Relaxed structures from a DFT study of interstitial Pd in GeSe (Pnma)

They can include metastable forms and reference structures, such as a clean host or a free molecule. Learned potentials proposed many of the starting structures, and made any amorphous part.

A periodic cell (Ge48PdSe48, charge +1, net moment 1 μB), relaxed in r2SCAN+rVV10:
97
Lattice="-10.9665 0 9.0978 10.9665 0 9.0978 0 11.3908 9.0978" pbc="T T T"
Se -1.634 0.954 2.339
Ge -1.401 2.852 4.055
Se 3.818 0.915 4.586
Ge 1.3 4.751 5.145
Ge 1.277 0.915 5.165
Ge -4.084 0.95 6.326
Se -1.553 0.905 6.804
Se 1.624 2.839 6.827
Se -1.542 4.803 6.765
Se 1.654 6.647 6.819
Ge 4.156 2.838 7.418
Ge -1.097 2.849 8.419
Ge -1.323 6.673 8.507
Se -3.66 3.02 8.746
Se -7.167 0.99 9
Se 3.873 0.942 9.103
Se 3.877 4.736 9.102
Se -3.853 6.707 9.064
Se 7.11 2.85 9.155
Ge -9.677 0.936 9.649
Ge 1.36 8.537 9.623
Ge 1.372 0.941 9.662
Ge 1.372 4.741 9.662
Pd -5.508 2.664 10.34
Ge -4.02 4.724 10.645
Ge -4.114 8.548 10.834
Ge 6.835 0.949 10.856
Ge 6.846 4.748 10.865
Ge -4.187 0.717 11.071
Se 1.63 6.655 11.342
Se 1.626 10.448 11.326
Se -1.677 1.014 11.376
Se -9.431 2.836 11.366
Se 1.634 2.84 11.362
Se -1.607 4.73 11.398
Se -1.618 8.533 11.398
Ge 4.148 2.844 11.923
Ge -6.819 6.609 11.888
Ge 4.143 6.649 11.904
Ge 4.117 10.453 11.907
Ge -7.071 2.809 12.127
Ge -1.365 2.852 13.122
Ge -1.364 6.643 13.1
Ge -1.368 10.426 13.116
Se 3.869 0.933 13.616
Se 3.864 4.756 13.611
Se -7.087 8.498 13.594
Se 3.868 8.568 13.595
Se 7.076 2.849 13.724
Se -7.126 4.732 13.654
Se -3.855 6.623 13.689
Se 7.126 6.688 13.651
Se -3.857 10.43 13.689
Se -3.845 2.868 13.757
Ge 1.362 0.914 14.142
Ge 1.351 4.769 14.134
Ge 1.353 8.556 14.196
Ge -4.089 0.965 15.428
Ge -4.095 4.76 15.438
Ge 6.863 4.757 15.427
Ge -4.135 8.533 15.376
Ge 6.861 8.552 15.353
Se 1.569 2.846 15.816
Se 1.629 6.648 15.867
Se 9.368 8.588 15.933
Se 1.634 10.42 15.934
Se -1.599 0.953 15.984
Se -1.603 4.759 15.988
Se -1.634 8.54 15.98
Ge 4.04 2.852 16.341
Ge 4.132 6.656 16.439
Ge -6.792 10.413 16.444
Ge -6.801 6.634 16.503
Ge 4.152 10.431 16.502
Ge -1.358 2.856 17.685
Ge -1.35 6.656 17.686
Ge -1.361 10.443 17.674
Ge 9.612 10.449 17.677
Se 3.804 4.711 18.099
Se 3.863 8.523 18.181
Se -7.095 8.551 18.179
Se 7.108 10.45 18.248
Se -3.853 6.636 18.254
Se -3.879 10.456 18.254
Ge 1.307 4.756 18.743
Ge 1.351 8.533 18.736
Ge -4.103 8.525 19.945
Se 1.641 6.629 20.436
Se 1.624 10.425 20.448
Se -1.622 4.745 20.536
Se -1.597 8.574 20.474
Ge 4.139 10.424 21.011
Ge -1.358 6.681 22.206
Ge -1.323 10.483 22.158
Se -3.836 10.489 22.776
Ge 1.37 8.524 23.295
Se 1.668 10.435 24.976

A periodic cell (Ge48PdSe48, charge +3, net moment 1 μB), relaxed in r2SCAN+rVV10:
97
Lattice="-10.9665 0 9.0978 10.9665 0 9.0978 0 11.3908 9.0978" pbc="T T T"
Se -1.635 0.941 2.306
Ge -1.4 2.839 4.007
Se 3.818 0.967 4.518
Ge 1.254 0.883 5.078
Ge 1.237 4.845 5.08
Ge -4.077 0.94 6.268
Se -1.521 0.886 6.729
Se 1.606 2.861 6.72
Se -1.528 4.797 6.731
Se 1.64 6.684 6.79
Ge 4.184 2.864 7.417
Ge -0.673 2.843 8.187
Ge -1.296 6.62 8.516
Se -3.527 2.819 8.881
Se -7.147 1.054 8.989
Se 3.875 0.974 9.084
Se 7.096 2.841 9.141
Se 3.884 4.764 9.064
Se -3.844 6.593 9.145
Ge -9.666 0.953 9.608
Ge 1.401 4.764 9.639
Ge 1.372 8.558 9.571
Ge 1.389 0.978 9.658
Pd -5.643 2.859 10.292
Ge -3.891 4.625 10.62
Ge -3.942 1.005 10.661
Ge 6.826 0.926 10.845
Ge 6.827 4.75 10.845
Ge -4.1 8.514 10.89
Se -9.481 2.868 11.33
Se 1.642 2.877 11.348
Se 1.632 6.678 11.297
Se 1.642 10.458 11.284
Se -1.606 8.504 11.403
Se -1.603 0.968 11.489
Se -1.593 4.692 11.488
Ge 4.131 10.48 11.843
Ge 4.154 2.881 11.902
Ge -6.851 6.655 11.852
Ge 4.148 6.678 11.869
Ge -7.167 2.877 12.115
Ge -1.347 10.427 13.093
Ge -1.362 2.82 13.25
Ge -1.362 6.656 13.153
Se 3.878 0.967 13.594
Se -7.163 4.77 13.631
Se 3.879 4.797 13.589
Se -7.093 8.534 13.563
Se 3.88 8.602 13.552
Se 7.085 2.839 13.67
Se -3.854 6.601 13.671
Se 7.114 6.651 13.656
Se -3.844 10.415 13.655
Se -3.842 2.832 13.773
Ge 1.375 0.951 14.133
Ge 1.379 4.817 14.138
Ge 1.38 8.56 14.191
Ge -4.156 8.523 15.343
Ge 6.817 8.538 15.348
Ge -4.103 4.74 15.437
Ge 6.881 4.732 15.364
Ge -4.1 0.93 15.45
Se 1.577 2.88 15.805
Se 1.704 6.67 15.885
Se 1.655 10.444 15.894
Se -1.614 0.92 15.995
Se -1.618 4.757 15.987
Se -1.645 8.526 15.963
Se 9.318 8.536 15.977
Ge 4.048 2.889 16.283
Ge -6.804 6.66 16.445
Ge -6.765 10.428 16.419
Ge 4.207 6.713 16.463
Ge 4.175 10.471 16.48
Ge -1.3 10.445 17.61
Ge -1.376 2.841 17.678
Ge -1.355 6.653 17.681
Ge 9.599 10.414 17.696
Se 3.82 4.694 18.107
Se -7.081 8.566 18.133
Se 3.876 8.571 18.173
Se -3.843 10.461 18.219
Se -3.852 6.663 18.253
Se 7.104 10.394 18.262
Ge 1.292 4.795 18.717
Ge 1.353 8.575 18.699
Ge -4.104 8.547 19.958
Se 1.619 6.672 20.411
Se 1.618 10.461 20.422
Se -1.636 4.742 20.505
Se -1.611 8.562 20.5
Ge 4.136 10.47 20.98
Ge -1.357 6.647 22.195
Ge -1.358 10.409 22.246
Se -3.848 10.467 22.786
Ge 1.372 8.584 23.286
Se 1.695 10.482 24.982

A periodic cell (Ge24PdSe24, charge +2), relaxed in r2SCAN+rVV10 with forces of up to 0.18 eV/Å left:
49
Lattice="0 -3.7969 -9.0978 0 -11.3908 0 -10.9665 0 -4.5489" pbc="T T T"
Ge -9.723 -10.38 -13.087
Se -9.12 -12.279 -11.498
Se -9.285 -4.696 -11.451
Se -9.339 -8.466 -11.444
Ge -6.766 -4.653 -10.913
Ge -6.735 -12.21 -10.702
Ge -6.981 -8.39 -10.744
Ge -1.303 -4.828 -9.626
Se -7.042 -2.749 -9.192
Se -7.172 -10.32 -9.138
Se -7.101 -6.512 -9.134
Se -3.843 -8.605 -8.972
Se -3.762 -4.835 -9.003
Se -3.645 -12.38 -8.912
Ge -9.596 -6.576 -8.593
Ge -9.575 -2.744 -8.626
Ge -9.713 -10.381 -8.541
Ge -4.082 -6.701 -7.297
Ge -4.095 -2.999 -7.307
Ge -4.007 -10.481 -7.243
Se -9.222 -12.274 -6.913
Se -9.27 -8.463 -6.897
Se -9.29 -4.636 -6.942
Se -1.57 -2.936 -6.797
Se -1.527 -10.432 -6.709
Se -1.616 -6.738 -6.724
Ge -6.816 -4.548 -6.389
Ge -6.729 -12.253 -6.269
Ge -6.764 -8.508 -6.311
Ge -1.227 -12.408 -5.11
Ge -1.155 -4.829 -5.13
Ge -1.397 -8.553 -4.931
Se -7.211 -6.502 -4.744
Se -3.702 -12.418 -4.637
Se -7.109 -10.367 -4.594
Se -3.905 -8.724 -4.569
Se -3.811 -4.665 -4.588
Se -7.162 -2.765 -4.607
Ge -9.651 -2.766 -4.072
Ge -9.585 -10.406 -4.049
Ge -5.275 -5.975 -3.125
Ge -4.093 -10.588 -2.873
Ge -4.129 -2.793 -2.909
Se -1.599 -10.549 -2.206
Se -2.023 -6.828 -2.231
Se -1.684 -2.931 -2.227
Pd -4.317 -7.918 -2.132
Ge -1.158 -8.576 -0.617
Ge -1.473 -4.881 -0.618

A periodic cell (Ge24PdSe24, charge +2), relaxed in r2SCAN+rVV10 with forces of up to 0.18 eV/Å left:
49
Lattice="0 -3.7969 -9.0978 0 -11.3908 0 -10.9665 0 -4.5489" pbc="T T T"
Ge -9.332 -14.124 -12.935
Se -9.213 -8.472 -11.517
Se -9.244 -4.672 -11.46
Se -9.207 -12.227 -11.433
Ge -6.72 -8.403 -10.869
Ge -6.74 -12.309 -10.741
Ge -6.786 -4.581 -10.698
Ge -1.263 -8.616 -9.541
Se -7.068 -10.325 -9.192
Ge -1.183 -5.011 -9.249
Se -7.135 -6.533 -9.148
Se -3.679 -4.77 -9.119
Se -7.33 -2.737 -9.058
Se -3.722 -8.611 -8.996
Se -3.825 -12.439 -8.893
Ge -9.534 -10.299 -8.695
Ge -9.653 -6.56 -8.579
Ge -9.958 -2.836 -8.426
Ge -4.011 -6.67 -7.361
Ge -3.999 -10.445 -7.254
Ge -4.05 -3.043 -7.297
Se -9.314 -12.133 -6.901
Se -9.22 -8.473 -6.95
Se -1.545 -6.673 -6.784
Se -9.333 -4.716 -6.837
Se -1.547 -10.517 -6.666
Se -1.592 -2.895 -6.693
Ge -6.802 -12.275 -6.385
Ge -6.709 -8.299 -6.423
Ge -6.801 -4.596 -6.389
Pd -10.926 -10.526 -5.618
Ge -1.229 -4.808 -5.101
Ge -1.42 -12.409 -4.985
Ge -1.319 -8.713 -4.88
Se -7.005 -10.322 -4.733
Se -3.866 -8.52 -4.665
Se -7.052 -6.519 -4.661
Se -7.145 -2.722 -4.681
Se -3.933 -12.516 -4.592
Se -3.693 -4.816 -4.441
Ge -9.525 -6.56 -4.132
Ge -9.58 -2.799 -4.077
Ge -4.739 -10.505 -3.162
Ge -4.17 -6.735 -2.87
Ge -4.054 -2.929 -2.778
Se -1.938 -10.463 -2.619
Se -1.636 -6.721 -2.16
Se -1.538 -2.883 -2.095
Ge -1.673 -8.794 -0.89

A periodic cell (Ge24PdSe24), relaxed in r2SCAN+rVV10:
49
Lattice="0 -3.7969 -9.0978 0 -11.3908 0 -10.9665 0 -4.5489" pbc="T T T"
Ge -10.047 -14.194 -12.913
Se -9.296 -8.472 -11.479
Se -9.39 -12.253 -11.372
Se -9.394 -4.751 -11.376
Ge -6.882 -12.276 -10.897
Ge -6.812 -8.478 -10.869
Ge -6.886 -4.619 -10.929
Se -7.172 -10.384 -9.207
Se -7.105 -6.574 -9.211
Se -7.161 -2.766 -9.192
Se -3.649 -12.396 -9.127
Se -3.686 -8.526 -9.105
Se -3.767 -4.752 -9.027
Ge -9.667 -10.405 -8.624
Ge -9.564 -6.608 -8.64
Ge -9.628 -2.84 -8.616
Ge -3.946 -10.468 -7.557
Ge -4.123 -6.687 -7.371
Ge -4.137 -2.84 -7.41
Se -9.437 -12.313 -6.966
Se -9.321 -8.512 -6.948
Se -9.252 -4.706 -6.919
Se -1.544 -10.414 -6.8
Se -1.655 -6.603 -6.732
Se -1.671 -2.853 -6.698
Ge -6.936 -12.184 -6.289
Ge -6.816 -8.48 -6.294
Ge -6.786 -4.678 -6.228
Pd -5.163 -10.291 -5.538
Ge -1.258 -12.303 -5.063
Ge -1.185 -8.512 -5.122
Ge -1.39 -4.741 -4.98
Se -7.566 -10.415 -4.564
Se -7.172 -6.595 -4.571
Se -7.124 -2.75 -4.597
Se -3.737 -12.323 -4.451
Se -3.876 -4.767 -4.474
Se -3.666 -8.525 -4.396
Ge -9.597 -2.796 -4.062
Ge -9.651 -6.599 -4.032
Ge -4.116 -10.448 -2.758
Ge -4.208 -2.863 -2.811
Ge -4.115 -6.638 -2.738
Se -1.588 -6.607 -2.265
Se -1.695 -2.827 -2.269
Se -1.592 -10.46 -2.21
Ge -1.153 -8.534 -0.624
Ge -1.195 -4.702 -0.615
Ge -1.277 -0.959 -0.554

A periodic cell (Ge24PdSe24), relaxed in r2SCAN+rVV10 with forces of up to 0.16 eV/Å left:
49
Lattice="0 -3.7969 -9.0978 0 -11.3908 0 -10.9665 0 -4.5489" pbc="T T T"
Se -9.305 -12.335 -11.474
Se -9.354 -8.509 -11.457
Se -9.323 -4.713 -11.491
Ge -6.826 -12.3 -10.897
Ge -6.864 -8.47 -10.922
Ge -6.848 -4.691 -10.89
Ge -1.387 -12.341 -9.57
Ge -1.377 -4.775 -9.619
Ge -1.337 -8.531 -9.546
Se -7.029 -10.382 -9.203
Se -7.135 -6.601 -9.209
Se -7.136 -2.808 -9.207
Se -3.867 -12.392 -9.06
Se -3.858 -4.824 -9.095
Se -3.808 -8.605 -8.986
Ge -9.568 -6.622 -8.561
Ge -9.592 -2.811 -8.581
Ge -9.387 -10.421 -8.462
Ge -4.16 -6.705 -7.356
Ge -4.226 -2.936 -7.431
Ge -4.075 -10.53 -7.297
Se -9.143 -12.341 -6.866
Se -9.172 -8.488 -6.859
Se -9.237 -4.713 -6.907
Se -1.719 -2.958 -6.872
Se -1.629 -10.622 -6.817
Se -1.667 -6.679 -6.797
Ge -6.658 -12.311 -6.215
Ge -6.703 -8.447 -6.225
Ge -6.758 -4.693 -6.229
Ge -1.308 -4.762 -5.169
Ge -1.46 -12.609 -5.069
Ge -1.345 -8.076 -4.678
Se -7.091 -10.39 -4.579
Se -3.92 -12.448 -4.497
Pd -0.736 -10.347 -4.469
Se -3.87 -8.526 -4.497
Se -7.141 -6.58 -4.543
Se -3.788 -4.787 -4.511
Se -7.134 -2.823 -4.548
Ge -9.597 -10.416 -4.091
Ge -9.635 -2.836 -4.069
Ge -9.664 -6.628 -4.018
Ge -4.32 -10.479 -2.872
Ge -4.249 -6.654 -2.825
Ge -4.169 -2.949 -2.796
Se -1.838 -10.46 -2.177
Se -1.678 -2.892 -2.167
Se -1.732 -6.646 -2.135

A periodic cell (Ge48PdSe48, charge +1, net moment 1 μB), relaxed in r2SCAN+rVV10:
97
Lattice="-10.9665 0 9.0978 10.9665 0 9.0978 0 11.3908 9.0978" pbc="T T T"
Se -1.612 0.915 2.322
Ge -1.344 2.827 4.014
Se 3.848 0.958 4.544
Ge 1.33 0.942 5.126
Ge 1.311 4.71 5.073
Ge -4.112 0.941 6.334
Se 1.618 2.852 6.813
Se -1.608 0.925 6.89
Se -1.584 4.74 6.891
Ge 4.134 2.851 7.351
Pd 0.027 8.348 8.069
Ge -1.366 2.808 8.591
Ge -1.276 6.392 8.812
Se -7.099 0.941 9.061
Se 3.872 0.965 9.074
Se 7.099 2.829 9.136
Se -3.874 2.861 9.115
Se 3.87 4.763 9.051
Se -3.794 6.683 9.127
Ge -9.607 0.926 9.598
Ge 1.357 0.961 9.63
Ge 1.379 4.764 9.637
Ge 1.603 8.51 9.848
Ge 6.861 0.933 10.845
Ge -4.138 4.76 10.813
Ge -4.104 0.969 10.857
Ge 6.859 4.717 10.861
Ge -4.097 8.524 10.872
Se -9.36 2.81 11.319
Se 1.626 2.878 11.327
Se -1.622 0.98 11.388
Se -1.621 4.774 11.417
Se 1.677 6.614 11.416
Se 1.647 10.439 11.374
Se -1.616 8.55 11.497
Ge -6.851 2.84 11.919
Ge 4.149 2.864 11.918
Ge -6.835 6.619 11.875
Ge 4.224 6.615 11.981
Ge 4.193 10.462 11.956
Ge -1.362 2.836 13.096
Ge -1.38 6.643 13.172
Ge -1.381 10.448 13.178
Se 3.874 0.958 13.601
Se -7.141 4.744 13.613
Se 7.042 6.578 13.639
Se -7.043 8.546 13.56
Se 3.877 8.542 13.645
Se 7.123 2.832 13.724
Se -3.875 2.881 13.675
Se 3.869 4.728 13.661
Se -3.876 6.633 13.722
Se -3.874 10.44 13.724
Ge 1.364 0.969 14.161
Ge 1.347 4.742 14.216
Ge 1.343 8.538 14.237
Ge 6.57 8.521 15.244
Ge -4.156 0.959 15.344
Ge -4.114 4.736 15.422
Ge 6.864 4.725 15.423
Ge -4.11 8.534 15.427
Se 9.142 8.707 15.578
Se -9.285 6.691 15.822
Se -1.621 0.993 15.905
Se 1.622 2.838 15.905
Se 1.618 6.64 15.921
Se 1.612 10.436 15.928
Se -1.609 4.737 15.987
Se -1.609 8.531 15.988
Ge 4.137 2.849 16.456
Ge -6.778 6.644 16.464
Ge 4.123 6.642 16.484
Ge 4.12 10.444 16.484
Ge -6.788 10.465 16.458
Ge 9.503 10.399 17.483
Ge -1.369 2.834 17.675
Ge -1.344 6.629 17.695
Ge -1.343 10.427 17.699
Se 3.876 4.736 18.174
Se -7.002 8.54 18.182
Se 3.865 8.538 18.185
Se 7.095 10.408 18.239
Se -3.845 6.634 18.272
Se -3.845 10.433 18.274
Ge 1.359 4.734 18.73
Ge 1.351 8.543 18.75
Ge -4.069 8.536 19.986
Se 1.622 6.63 20.443
Se 1.625 10.456 20.438
Se -1.613 4.721 20.515
Se -1.579 8.527 20.563
Ge 4.141 10.47 20.964
Ge -1.392 6.625 22.26
Ge -1.375 10.431 22.276
Se -3.939 10.488 22.69
Ge 1.443 8.558 23.164
Se 1.682 10.417 24.927

A periodic cell (Ge24PdSe24, charge +1, net moment 1 μB), relaxed in r2SCAN+rVV10 with forces of up to 0.17 eV/Å left:
49
Lattice="0 -3.7969 -9.0978 0 -11.3908 0 -10.9665 0 -4.5489" pbc="T T T"
Se -9.298 -4.735 -11.559
Se -9.214 -12.347 -11.456
Se -9.188 -8.497 -11.454
Ge -6.808 -4.662 -10.897
Ge -6.723 -12.306 -10.761
Ge -6.673 -8.507 -10.791
Ge -1.44 -8.635 -9.65
Se -7.091 -6.575 -9.211
Se -7.207 -2.83 -9.158
Se -7.16 -10.415 -9.136
Se -3.847 -12.445 -9.016
Se -3.884 -8.649 -8.99
Se -3.767 -4.837 -9.047
Ge -9.573 -6.621 -8.706
Ge -9.683 -10.455 -8.64
Ge -9.736 -2.829 -8.605
Ge -4.114 -6.722 -7.352
Ge -4.135 -10.574 -7.312
Ge -4.082 -2.977 -7.338
Se -9.231 -8.496 -7.016
Se -9.26 -4.758 -6.966
Se -9.357 -12.328 -6.936
Se -1.66 -10.513 -6.725
Se -1.655 -6.738 -6.736
Se -1.619 -2.92 -6.741
Ge -6.853 -12.279 -6.375
Ge -6.738 -8.548 -6.356
Ge -6.732 -4.601 -6.404
Pd -10.726 -6.655 -5.695
Ge -1.328 -12.405 -5.064
Ge -1.411 -8.602 -5.017
Ge -1.36 -4.852 -5.041
Se -7.179 -10.408 -4.68
Se -6.969 -6.592 -4.696
Se -7.145 -2.799 -4.675
Se -3.917 -8.703 -4.6
Se -3.875 -4.784 -4.608
Se -3.807 -12.439 -4.5
Ge -9.654 -10.413 -4.115
Ge -9.613 -2.864 -4.125
Ge -9.284 -6.625 -3.852
Ge -4.613 -6.752 -3.101
Ge -4.158 -2.96 -2.854
Ge -4.16 -10.55 -2.83
Se -2.045 -6.713 -2.301
Se -1.666 -10.5 -2.244
Se -1.683 -2.935 -2.225
Ge -1.423 -8.56 -0.592
Ge -1.311 -1.006 -0.565

A periodic cell (Ge48PdSe48, charge +1, net moment 1 μB), relaxed in r2SCAN+rVV10:
97
Lattice="-10.9665 0 9.0978 10.9665 0 9.0978 0 11.3908 9.0978" pbc="T T T"
Se -1.58 0.93 2.346
Ge -1.313 2.834 4.043
Se 3.88 0.946 4.536
Ge 1.364 0.946 5.102
Ge 1.352 4.755 5.118
Ge -4.084 0.922 6.291
Se 1.634 2.842 6.812
Se 1.635 6.669 6.807
Se -1.593 0.935 6.873
Se -1.57 4.746 6.89
Ge 4.149 2.833 7.337
Ge -1.382 2.855 8.605
Ge -1.378 6.628 8.616
Se -3.927 2.787 9.046
Se 3.941 4.759 9.015
Se -7.089 0.95 9.11
Se 3.858 0.956 9.079
Se -3.924 6.692 9.051
Se 7.119 2.835 9.183
Ge 1.458 4.767 9.528
Ge 1.353 0.926 9.627
Ge 1.378 8.594 9.607
Ge -9.608 0.966 9.672
Ge -4.569 4.732 10.594
Ge -4.103 0.937 10.837
Ge -4.112 8.534 10.843
Ge 6.88 0.937 10.89
Ge 6.891 4.741 10.881
Se 1.718 2.898 11.284
Se -1.942 4.733 11.26
Se 1.724 6.638 11.271
Se -1.588 0.963 11.379
Se -9.321 2.854 11.385
Se -1.59 8.513 11.384
Se 1.641 10.45 11.357
Ge 4.224 2.855 11.921
Ge 4.226 6.68 11.916
Ge 4.155 10.457 11.91
Ge -6.817 2.862 11.971
Ge -6.826 6.654 11.968
Pd 0.223 4.753 12.569
Ge -1.435 2.868 13.085
Ge -1.444 6.6 13.064
Ge -1.338 10.402 13.127
Se 3.889 0.978 13.612
Se 4.044 4.766 13.645
Se 3.895 8.548 13.612
Se -7.081 8.569 13.639
Se 7.15 2.842 13.704
Se -3.904 2.86 13.746
Se -7.101 4.755 13.666
Se -3.892 6.608 13.743
Se 7.156 6.646 13.709
Se -3.838 10.405 13.681
Ge 1.384 0.996 14.169
Ge 1.392 8.53 14.176
Ge 1.684 4.765 14.41
Ge -4.101 0.942 15.432
Ge 6.911 4.742 15.412
Ge -4.101 8.532 15.421
Ge 6.877 8.559 15.393
Ge -4.115 4.729 15.473
Se 1.641 10.417 15.883
Se -1.592 0.967 15.984
Se 1.691 2.853 15.958
Se -1.615 4.737 16.03
Se 1.693 6.669 15.963
Se -1.594 8.511 15.972
Se 9.37 8.546 15.985
Ge -6.814 6.681 16.421
Ge 4.232 2.814 16.506
Ge 4.236 6.705 16.519
Ge 4.156 10.447 16.487
Ge -6.804 10.473 16.464
Ge -1.355 2.84 17.718
Ge -1.358 6.64 17.712
Ge -1.338 10.429 17.669
Ge 9.631 10.442 17.679
Se 3.897 4.753 18.176
Se -7.082 8.566 18.151
Se 3.88 8.569 18.222
Se -3.849 6.643 18.272
Se -3.845 10.422 18.252
Se 7.121 10.45 18.268
Ge 1.348 4.753 18.815
Ge 1.358 8.547 18.779
Ge -4.086 8.538 19.974
Se -1.571 4.743 20.53
Se 1.639 6.651 20.488
Se -1.582 8.553 20.531
Se 1.637 10.456 20.468
Ge 4.155 10.457 21.012
Ge -1.307 6.652 22.233
Ge -1.337 10.469 22.216
Se -3.837 10.464 22.787
Ge 1.367 8.57 23.291
Se 1.641 10.495 24.973

A periodic cell (Ge24PdSe24, charge +1, net moment 1 μB), relaxed in r2SCAN+rVV10 with forces of up to 0.16 eV/Å left:
49
Lattice="0 -3.7969 -9.0978 0 -11.3908 0 -10.9665 0 -4.5489" pbc="T T T"
Ge -9.652 -6.677 -13.082
Ge -9.912 -14.242 -12.998
Se -8.907 -12.463 -11.498
Se -9.236 -8.583 -11.44
Se -9.3 -4.743 -11.405
Ge -6.766 -8.485 -10.799
Ge -6.814 -4.5 -10.824
Ge -6.019 -12.286 -9.977
Ge -1.316 -8.526 -9.595
Ge -1.429 -4.751 -9.589
Se -7.151 -6.591 -9.181
Se -7.114 -10.311 -8.98
Se -3.788 -8.587 -9.008
Se -3.881 -4.759 -9.044
Se -3.76 -12.375 -8.824
Se -7.124 -2.892 -8.821
Ge -9.653 -10.482 -8.675
Ge -9.648 -6.605 -8.696
Ge -9.691 -2.844 -8.595
Ge -4.155 -6.689 -7.355
Ge -4.1 -10.386 -7.211
Ge -4.167 -2.992 -7.234
Se -9.437 -8.522 -7.017
Se -9.455 -12.341 -6.936
Se -9.41 -4.774 -6.917
Se -1.601 -10.479 -6.774
Se -1.633 -6.584 -6.796
Se -1.668 -2.874 -6.701
Ge -6.957 -8.461 -6.46
Ge -6.981 -12.435 -6.393
Ge -6.911 -4.716 -6.335
Ge -1.151 -8.504 -5.179
Ge -1.318 -12.34 -5.046
Ge -1.328 -4.763 -5.024
Se -7.524 -10.455 -4.944
Se -7.169 -6.645 -4.665
Se -3.654 -8.477 -4.637
Se -7.21 -2.843 -4.626
Se -3.828 -12.354 -4.533
Se -3.841 -4.793 -4.45
Ge -9.548 -6.771 -3.986
Ge -4.141 -10.357 -3.096
Pd -6.467 -9.633 -2.893
Ge -4.111 -6.713 -2.824
Ge -4.225 -2.883 -2.798
Se -1.796 -10.433 -2.197
Se -1.653 -6.638 -2.181
Se -1.761 -2.851 -2.179
Ge -1.211 -8.549 -0.597

A periodic cell (Ge24PdSe24, charge +3, net moment 1 μB), relaxed in r2SCAN+rVV10 with forces of up to 0.11 eV/Å left:
49
Lattice="0 -3.7969 -9.0978 0 -11.3908 0 -10.9665 0 -4.5489" pbc="T T T"
Ge -9.212 -14.137 -12.903
Se -9.241 -8.458 -11.559
Se -9.161 -12.212 -11.459
Se -9.221 -4.67 -11.437
Ge -6.772 -8.37 -10.847
Ge -6.691 -12.285 -10.741
Ge -6.759 -4.64 -10.648
Ge -1.3 -8.578 -9.565
Se -7.047 -10.312 -9.192
Se -7.253 -6.563 -9.085
Se -3.748 -8.64 -9.002
Se -3.797 -4.848 -8.961
Se -7.252 -2.737 -9.042
Se -3.799 -12.497 -8.876
Ge -9.518 -10.324 -8.717
Ge -9.802 -6.57 -8.495
Ge -9.802 -2.809 -8.505
Ge -3.991 -10.503 -7.274
Ge -4.032 -6.789 -7.3
Ge -4.042 -3.031 -7.179
Se -9.245 -12.141 -6.932
Se -9.235 -8.531 -6.895
Se -9.37 -4.679 -6.831
Se -1.543 -10.537 -6.748
Se -1.573 -6.706 -6.732
Se -1.574 -2.938 -6.685
Ge -6.734 -12.269 -6.371
Ge -6.676 -8.265 -6.428
Ge -6.836 -4.568 -6.376
Pd -10.749 -10.415 -5.609
Ge -1.263 -8.64 -5.055
Ge -1.357 -12.4 -5.014
Ge -1.241 -4.818 -5.039
Se -6.937 -10.298 -4.727
Se -7.04 -6.503 -4.665
Se -7.155 -2.704 -4.664
Se -3.889 -12.492 -4.628
Se -3.815 -8.584 -4.626
Se -3.731 -4.839 -4.46
Ge -9.507 -6.563 -4.16
Ge -9.62 -2.754 -4.101
Ge -4.703 -10.519 -3.167
Ge -4.2 -6.769 -2.879
Ge -4.197 -2.923 -2.845
Se -1.975 -10.553 -2.401
Se -1.673 -6.737 -2.151
Se -1.672 -2.905 -2.189
Ge -1.556 -8.736 -0.732
Ge -1.448 -0.965 -0.633

A periodic cell (Ge24PdSe24), relaxed in r2SCAN+rVV10:
49
Lattice="0 -3.7969 -9.0978 0 -11.3908 0 -10.9665 0 -4.5489" pbc="T T T"
Se -9.262 -8.492 -11.521
Se -9.281 -4.72 -11.5
Se -9.345 -12.331 -11.424
Ge -6.785 -8.477 -10.833
Ge -6.826 -4.683 -10.804
Ge -6.979 -12.324 -10.649
Ge -1.344 -12.319 -9.607
Ge -1.344 -8.483 -9.563
Ge -1.393 -4.651 -9.615
Se -7.198 -6.609 -9.165
Se -7.209 -10.364 -9.133
Se -7.254 -2.833 -9.081
Se -3.79 -12.321 -8.951
Se -3.81 -4.731 -8.983
Se -3.79 -8.569 -8.932
Ge -9.689 -6.589 -8.553
Ge -9.702 -10.421 -8.549
Ge -9.76 -2.844 -8.477
Ge -4.103 -2.86 -7.305
Ge -4.035 -10.452 -7.24
Ge -4.031 -6.745 -7.155
Se -9.339 -12.306 -6.861
Se -9.333 -8.5 -6.916
Se -1.508 -6.546 -6.855
Se -1.526 -10.464 -6.789
Se -9.279 -4.731 -6.827
Se -1.614 -2.798 -6.723
Ge -6.803 -12.303 -6.358
Ge -6.832 -8.489 -6.378
Ge -6.754 -4.694 -6.303
Ge -0.96 -8.506 -5.234
Ge -1.31 -4.699 -5.084
Ge -1.321 -12.304 -5.027
Se -3.468 -8.334 -4.769
Se -7.185 -10.385 -4.71
Se -7.126 -6.649 -4.635
Se -3.788 -4.692 -4.581
Se -7.084 -2.785 -4.637
Se -3.803 -12.315 -4.459
Ge -9.607 -6.642 -4.053
Ge -9.572 -2.803 -4.133
Ge -9.67 -10.417 -4.043
Pd -5.493 -8.754 -3.396
Ge -3.995 -6.658 -2.894
Ge -4.138 -2.878 -2.876
Ge -4.264 -10.684 -2.518
Se -1.758 -10.336 -2.25
Se -1.68 -2.819 -2.164
Se -1.546 -6.597 -2.149
